Lu5In3 (space group #193) | revPBE | cell length a 8.948 Å | lattice constant c 6.458 Å
YbTe (space group #225) | HSE06 | cell length a 6.400 Å [measured: a = 6.353 Å (NaCl type)]
δ-Ni2Si | r²SCAN+rVV10 | cell length a 4.912 Å | lattice parameter b 3.692 Å | lattice constant c 6.993 Å [measured: a = 4.992 Å (orthorhombic Pnma, Pnma setting, diffraction, on the paper's own axes)]
Ru | HSE06 | cell length a 2.683 Å | lattice constant c 4.232 Å [measured: a = 2.7 Å (hex)]
Bi3O4Cl (space group #15) | r²SCAN0 | cell length a 19.408 Å | lattice parameter b 5.646 Å | lattice constant c 5.707 Å | lattice parameter β 104.81 degrees
MoPt2-type VPt2 | r²SCANh | cell length a 2.733 Å | lattice parameter b 3.834 Å | lattice constant c 8.330 Å [measured: a = 2.73, b = 3.8, c = 8.323 Å (diffraction, on the paper's own axes)]
cubic perovskite CsCaCl3 | r²SCAN | cell length a 5.407 Å [measured: a = 5.396 Å (perovskite)]
CsSmGeSe4 (space group #19) | r²SCAN0 | cell length a 6.794 Å | lattice parameter b 7.118 Å | lattice constant c 18.519 Å [measured: a = 6.707, b = 7.067, c = 18.334 Å (298 K, diffraction, on the paper's own axes)]
K2Mg(CO3)2 (space group #166) | r²SCAN+rVV10 | cell length a 5.142 Å | lattice constant c 16.901 Å [measured: a = 5.154, c = 17.288 Å (single crystal, synchrotron single-crystal XRD)]
antifluorite Na2S (space group #225) | revPBE | cell length a 6.664 Å [measured: a = 6.526 Å (antifluorite)]
NaGe3P3 (space group Pmc21) | vdW-DF3-opt2 | cell length a 3.639 Å | lattice parameter b 8.326 Å | lattice constant c 10.368 Å [measured: a = 3.628, b = 8.407, c = 10.332 Å (93 K, diffraction, on the paper's own axes)]
tetragonal zircon BiVO4 | PBE+D3 | cell length a 7.329 Å | lattice constant c 6.459 Å [measured: a = 7.307, c = 6.466 Å]
TlTaS3 (space group #62) | rVV10 | cell length a 9.336 Å | lattice parameter b 3.547 Å | lattice constant c 14.448 Å [measured: a = 9.228, b = 3.503, c = 14.209 Å (diffraction, on the paper's own axes)]
monoclinic Ag3VO4 | SCAN | cell length a 10.029 Å | lattice parameter b 4.985 Å | lattice constant c 10.159 Å | lattice parameter β 115.69 degrees [measured: a = 10.188, b = 4.975, c = 10.201 Å (single crystal, 153 K, single-crystal X-ray diffraction, on the paper's own axes)]
RbClO3 (space group R3m) | B3LYP | cell length a 6.045 Å | lattice constant c 9.479 Å [measured: a = 6.089, c = 8.174 Å (298 K, X-ray powder diffraction)]
Cr5Ge3 (space group #140) | HSEsol | cell length a 9.904 Å | lattice constant c 4.925 Å [measured: a = 9.427, c = 4.786 Å (D8m)]
monoclinic CePO4 | revPBE+D3 | cell length a 6.484 Å | lattice parameter b 7.042 Å | lattice constant c 8.232 Å | lattice parameter β 126.33 degrees [measured: b = 7.025 Å (powder X-ray diffraction, on the paper's own axes)]
alpha-MnMoO4 (space group C2/m) | AM05 | cell length a 10.417 Å | lattice parameter b 9.429 Å | lattice constant c 7.108 Å | lattice parameter β 106.69 degrees [measured: a = 10.469, b = 9.516, c = 7.143 Å (single crystal, single-crystal X-ray diffraction, on the paper's own axes)]
rock-salt ZrN (space group Fm-3m) | r²SCAN+D4 | cell length a 4.576 Å [measured: a = 4.56 Å (NaCl type)]
LuCd4O(BO3)3 (space group Cm) | vdW-DF2 | cell length a 8.117 Å | lattice parameter b 16.165 Å | lattice constant c 3.542 Å | lattice parameter β 99.99 degrees
wurtzite-derived Zn2PN3 | B3LYP | cell length a 9.431 Å | lattice parameter b 5.504 Å | lattice constant c 4.976 Å [measured: a = 9.378, b = 5.477, c = 4.924 Å (powder X-ray diffraction, on the paper's own axes)]
cubic perovskite KNbO3 | vdW-DF3-opt2 | cell length a 4.001 Å [measured: a = 4.021 Å (cubic perovskite, high-temperature cubic phase)]
rutile-type NiF2 | PBE | cell length a 4.723 Å | lattice constant c 3.100 Å [measured: a = 4.65, c = 3.083 Å (rutile)]
rock salt RbH (space group #225) | revTPSS | cell length a 6.014 Å [measured: a = 6.05 Å (rock salt)]